Simulation summary

[r2SCAN] In2GaP2Sb in No. 119, Cd-for-In substitution (Cd(In)), on 1 of 10 sublattice sites: a = 4.163 Å, c-axis lattice parameter = 18.33 Å, doped-site bond distance d_avg, averaged over the 4 nearest neighbours = 2.663 Å, per-atom volume change ΔV/V_0 = -0.476 %
[r2SCAN] H2CuSe2O6 in P21/c, Ag substituting for Cu, 1 in 4 (remark: not the ground state): a = 5.956 Å, unit cell dimension b = 7.411 Å, c-axis lattice parameter = 8.652 Å, doped-site bond distance d_avg, averaged over the 4 nearest neighbours = 2.145 Å, per-atom volume change ΔV/V_0 = 3.275 %
[r2SCAN] Ca3HfZr2N6 in No. 12, Ge-for-N substitution (Ge(N)) (next to 3 Ca, 2 Hf and 1 Zr), on 1 of 18 sublattice sites: a = 14.90 Å, unit cell dimension b = 3.344 Å, c-axis lattice parameter = 6.845 Å, doped-site bond distance d_avg, averaged over the 6 nearest neighbours = 2.587 Å, per-atom volume change ΔV/V_0 = 3.920 %
[r2SCAN] TiMoGa in I4mm, Zn substituting for Ga, 1 in 9: a = 3.297 Å, c-axis lattice parameter = 8.542 Å, doped-site bond distance d_avg, averaged over the 10 nearest neighbours = 2.779 Å, per-atom volume change ΔV/V_0 = -0.137 %
[r2SCAN] SnSeTe in No. 62, Bi-for-Sn substitution (Bi(Sn)), on 1 of 8 sublattice sites: a = 16.39 Å, unit cell dimension b = 4.117 Å, c-axis lattice parameter = 5.983 Å, doped-site bond distance d_avg, averaged over the 6 nearest neighbours = 3.013 Å, per-atom volume change ΔV/V_0 = -0.921 %
[HSE06] thortveitite (Sc2Si2O7) in C2/m, Y substituting for Sc, 1 in 6: a = 6.566 Å, unit cell dimension b = 8.578 Å, c-axis lattice parameter = 4.688 Å, doped-site bond distance d_avg, averaged over the 6 nearest neighbours = 2.279 Å, per-atom volume change ΔV/V_0 = 1.615 %
[r2SCAN] LaRu2Sb2 in No. 67, Pt-for-Ru substitution (Pt(Ru)) (5-fold site), on 1 of 12 sublattice sites: a = 6.451 Å, unit cell dimension b = 6.454 Å, c-axis lattice parameter = 10.44 Å, doped-site bond distance d_avg, averaged over the 5 nearest neighbours = 2.681 Å, per-atom volume change ΔV/V_0 = 0.434 %
[r2SCAN] WAl5 in No. 182, Re-for-Al substitution (Re(Al)) (site 2 of 3), with 10% rhenium: a = 4.809 Å, c-axis lattice parameter = 8.980 Å, doped-site bond distance d_avg, averaged over the 12 nearest neighbours = 2.751 Å, per-atom volume change ΔV/V_0 = -0.775 %
[r2SCAN] Ga3BP4 in Amm2: a = 3.692 Å, unit cell dimension b = 7.399 Å, c-axis lattice parameter = 10.53 Å
[r2SCAN] In3Au3PdSn2 in No. 156, Sb-for-Sn substitution (Sb(Sn)) (10-fold site), on 1 of 8 sublattice sites: a = 4.545 Å, c-axis lattice parameter = 11.80 Å, doped-site bond distance d_avg, averaged over the 10 nearest neighbours = 3.172 Å, per-atom volume change ΔV/V_0 = 0.304 %
[r2SCAN] GaAlAs2 in Pm: a = 6.946 Å, unit cell dimension b = 4.013 Å, c-axis lattice parameter = 9.825 Å
[r2SCAN] Zr5ZnSn3 in No. 193, Au-for-Zn substitution (Au(Zn)), on 1 of 4 sublattice sites: a = 8.695 Å, c-axis lattice parameter = 5.899 Å, doped-site bond distance d_avg, averaged over the 8 nearest neighbours = 2.841 Å, per-atom volume change ΔV/V_0 = 0.617 %
[r2SCAN] 2H-AgAlO2, Pt-for-Al substitution (Pt(Al)), on 1 of 8 sublattice sites: a = 2.909 Å, c-axis lattice parameter = 12.44 Å, doped-site bond distance d_avg, averaged over the 6 nearest neighbours = 2.037 Å, per-atom volume change ΔV/V_0 = 3.501 %
[r2SCAN+D3(BJ)] 2H-WS2 in P63/mmc, Si substituting for S, 1 in 16: a = 3.184 Å, c-axis lattice parameter = 12.20 Å, doped-site bond distance d_avg, averaged over the 3 nearest neighbours = 2.454 Å, per-atom volume change ΔV/V_0 = -0.720 %
[r2SCAN] CaMg5As4 in No. 164, In-for-Mg substitution (In(Mg)) (site 1 of 3), on 1 of 35 sublattice sites: a = 4.314 Å, c-axis lattice parameter = 13.88 Å, doped-site bond distance d_avg, averaged over the 6 nearest neighbours = 3.012 Å, per-atom volume change ΔV/V_0 = 0.654 %
[r2SCAN] BaSr2Zn in No. 123: a = 4.020 Å, c-axis lattice parameter = 10.87 Å, theoretical density = 3.574 g cm⁻³, average nearest-neighbor distance ⟨d_NN⟩ = 3.548 Å, minimum atomic pair distance r_min = 3.391 Å
[r2SCAN] Ta2W2Ru in No. 139, Mn-for-Ru substitution (Mn(Ru)), on 1 of 5 sublattice sites: a = 3.175 Å, c-axis lattice parameter = 15.98 Å, doped-site bond distance d_avg, averaged over the 8 nearest neighbours = 2.715 Å, per-atom volume change ΔV/V_0 = -0.664 %
[r2SCAN] Pt5Zn3 in No. 65, Hg-for-Zn substitution (Hg(Zn)) (next to 8 Pt and 4 Zn), with 16.7% mercury: a = 7.564 Å, unit cell dimension b = 7.926 Å, c-axis lattice parameter = 3.996 Å, doped-site bond distance d_avg, averaged over the 12 nearest neighbours = 2.819 Å, per-atom volume change ΔV/V_0 = 3.152 %
[r2SCAN] K2TiBr4I2 in No. 12, Zr-for-Ti substitution (Zr(Ti)), on 1 of 4 sublattice sites: a = 13.32 Å, unit cell dimension b = 7.501 Å, c-axis lattice parameter = 7.699 Å, doped-site bond distance d_avg, averaged over the 6 nearest neighbours = 2.715 Å, per-atom volume change ΔV/V_0 = 1.632 %
[r2SCAN] ZnGa2O4 spinel, Bi-for-Zn substitution (Bi(Zn)), on 1 of 4 sublattice sites: a = 8.511 Å, doped-site bond distance d_avg, averaged over the 4 nearest neighbours = 2.201 Å, per-atom volume change ΔV/V_0 = 6.743 %
[r2SCAN] zinc blende CdS, I-for-S substitution (I(S)), with 12.5% iodine: a = 6.012 Å, doped-site bond distance d_avg, averaged over the 4 nearest neighbours = 2.994 Å, per-atom volume change ΔV/V_0 = 6.985 %
[HSE06] CaAlSiO4F in No. 15, Sb-for-Si substitution (Sb(Si)), on 1 of 4 sublattice sites: a = 6.631 Å, unit cell dimension b = 8.570 Å, c-axis lattice parameter = 7.195 Å, doped-site bond distance d_avg, averaged over the 4 nearest neighbours = 1.955 Å, per-atom volume change ΔV/V_0 = 5.561 %
[r2SCAN] Sc2Zr3Zn2 in No. 160: a = 4.823 Å, c-axis lattice parameter = 21.58 Å, theoretical density = 5.664 g cm⁻³, average nearest-neighbor distance ⟨d_NN⟩ = 2.826 Å, minimum atomic pair distance r_min = 2.788 Å
[r2SCAN] Zr5GaSn3 in P63/mcm: a = 8.697 Å, c-axis lattice parameter = 5.889 Å [observed: a = 8.66, c = 5.879 Å (diffraction)]
[r2SCAN] Cd3Hg2ZnS6 in P3m1, Cl substituting for S (next to 4 Cd), 1 in 18: a = 4.140 Å, c-axis lattice parameter = 20.32 Å, doped-site bond distance d_avg, averaged over the 4 nearest neighbours = 2.783 Å, per-atom volume change ΔV/V_0 = 2.074 %
[r2SCAN+D3(BJ)] HfZr2S6 in No. 148: a = 6.334 Å, c-axis lattice parameter = 17.57 Å
[r2SCAN] Sr6AgIn in No. 12: a = 8.207 Å, unit cell dimension b = 8.207 Å, c-axis lattice parameter = 11.15 Å
[r2SCAN] NaLa2FeO6 in No. 148: a = 5.673 Å, c-axis lattice parameter = 13.18 Å
[r2SCAN] BaCaMgAu2 in I-4m2, Zn substituting for Mg, 1 in 5: a = 4.581 Å, c-axis lattice parameter = 13.22 Å, doped-site bond distance d_avg, averaged over the 8 nearest neighbours = 3.068 Å, per-atom volume change ΔV/V_0 = -1.100 %
[r2SCAN] α-Ti, substitutional Cd (Cd(Ti)), on 1 of 36 sublattice sites: a = 2.935 Å, c-axis lattice parameter = 4.656 Å, doped-site bond distance d_avg, averaged over the 12 nearest neighbours = 2.929 Å, per-atom volume change ΔV/V_0 = 0.387 %
[PBEsol] Sb2Se3, 2D sheet: a = 4.131 Å, unit cell dimension b = 12.89 Å, geometric thickness (center to center of the outermost atoms) = 3.073 Å
[r2SCAN] MgNb2Ir3 in No. 123: a = 2.951 Å, c-axis lattice parameter = 10.78 Å, theoretical density = 13.92 g cm⁻³, average nearest-neighbor distance ⟨d_NN⟩ = 2.728 Å, minimum atomic pair distance r_min = 2.703 Å